DFT results

crystal, space group, system, theory, remark, calculated E_g [eV], observed
YGe₂NbO₈, I4̄, +2% uniaxial strain parallel to [100], HSE06@PBE, -, 4.80, -
silver indium telluride AgInTe₂, R3m, -, PBE, -, 0.00, AgInTe2 (I-42d): band gap = 1.04 eV
MgZnSe2, R3m, -, HSE06@PBE, -, 2.47, -
indium gallium antimonide InGaSb₂, P3m1, -, r2SCANh, "doubtful: the step to a band edge, which was taken from another method's bands, may not hold here", 0.40, "Ga0.5In0.5Sb (alloy, F-43m): band gap = 0.34 eV"
rutile-type MnF₂, -, -, HSE06, -, 4.85, band gap = 9.0 eV (rutile)
Hf-Zr-Ni compound HfZr₂Ni₃, Amm2, +3.6% uniaxial strain parallel to [100], BLYP, -, 0.00, -
RbPbI₂Br, Pmmm, 1.5 GPa, revTPSS, -, 2.13, -
tetragonal BaTiO3, P4mm, -, HSE06, -, 3.27, band gap = 3.3 eV (tetragonal)
Pt2SSe3, Pm, -, optB86b-vdW, -, 0.00, -
Au2P3, C2/m, -0.8% uniaxial strain along [010], PBEsol, -, 0.00, -
ScLiC2, P4/nmm, -, PBE, -, 0.00, -
niobium oxide Nb₂O₅, P2₁/m, -, HSE06@PBE, -, 4.58, Nb2O5 (phase not stated): band gap = 3.4 eV (n-type)
LaCuOSe, P4/nmm, "-2.4% biaxial strain in the (001) plane, other dimensions held", PBEsol, -, 1.39, unstrained LaCuOSe (P4/nmm): band gap = 2.82 eV
Th-Ni compound ThNi₂, Fd3̄m, in the ThIr₂ lattice, LDA, -, 0.00, -
SiO₂, I4/mmm, -1% uniaxial strain parallel to [100], HSE06@PBE, -, 7.19, unstrained SiO2 (phase not stated): band gap = 9.0 eV (300 K)
epsilon-FeSi, -, "biaxial ε_∥ = -0.8%, (001) plane", WC, doubtful: the gap is so narrow that the bands may be crossed or inverted, 0.13, "unstrained FeSi (cubic, P213): band gap = 0.06 eV (approximate, below 100 K; gap closes at higher temperature)"
hafnium titanium oxide HfTiO₄, I4̄m2, -1% uniaxial strain parallel to [001], GW (G0W0 from PBE), -, 3.93, "HfTiO4 (orthorhombic, Pbcn): optical gap = 3.42 eV (film, as deposited, indirect allowed transition, XPS Hf:Ti 0.48:0.52, optical absorption)"
lithium barium gallium fluoride LiBaGaF₆, P3̄1m, -, PBE+D3(BJ), -, 0.00, -
Se, P3₁21, -1% uniaxial strain parallel to [0001], PBE+D3(BJ), -, 0.52, unstrained Se (P3121): band gap = 1.8 eV (0 K)
hafnium zirconium oxide HfZrO₄, Pc, +1.5% uniaxial strain parallel to [001], HSE06@PBE, -, 5.74, -
Hf-Ti compound HfTi₃, Imm2, -, vdW-DF2, -, 0.00, -
magnesium beryllium zinc telluride Mg₂BeZn₃Te₆, P3m1, -, HSE06@PBE, -, 2.42, -
hafnium indium nitride Hf₃InN₄, Pm3̄m, -, PBE, -, 0.00, -
tungsten molybdenum selenide WMoSe₄, P6̄m2, in the WMoS₄ lattice, PBE+D3(BJ), -, 0.42, "Mo0.5W0.5Se2 (monolayer, P63/mmc): optical gap = 1.63 eV (monolayer, 12 K, photoluminescence)"